DFT results

In the lab, bulk Cu2WS4 (I-42m) shows a band gap of 2.1 eV (powder, diffuse reflectance).
Q: What does HSE06 hybrid DFT give for a sheet of I-Cu2WS4 in I-42m (3 layers)?
A: The calculated band gap is 2.37 eV.

Q: What does PBE0@PBE give for a 2D sheet of SnZnSe2 in R3m, no. 160 (3 layers thick) (remark: doubtful)?
A: The electron affinity is 3.52 eV.

Task: estimate the DFT (PBE) result for Ca2WMoO8 in I-4.
Answer: hole mass (harmonic mean over directions) 2.260 m_e

Q: What does DFT (PBEsol) give for a 2D sheet of Al3GaTe2SeS?
A: The calculated band gap is 1.72 eV.

Task: estimate the r2SCAN meta-GGA result for a Ti substitutional on Al (Ti_{Al}) (next to 4 P) in ordered AlP0.5As0.5 in P-4m2, no. 115 (1 out of 16).
Answer: calculated widest gap near the Fermi level 0.778 eV and calculated gap between filled and empty levels 0.448 eV

Q: What does PET-MAD-S 1.6 (machine-learned potential) give for SrHfSbBi in R3m, no. 160?
A: The energy of formation is -0.81 eV per atom.

Task: estimate the WC result for a sheet of MoWSe4 (remark: doubtful: it includes the strain energy of another functional's geometry).
Answer: energy of mixing from MoSe2 and WSe2 as such sheets -1.270 meV/atom

Q: What does PBE+D3(BJ) give for a 2D sheet of HfSn2Se6 in C2/m, no. 12 (2 layers thick)?
A: The electron affinity is 5.54 eV.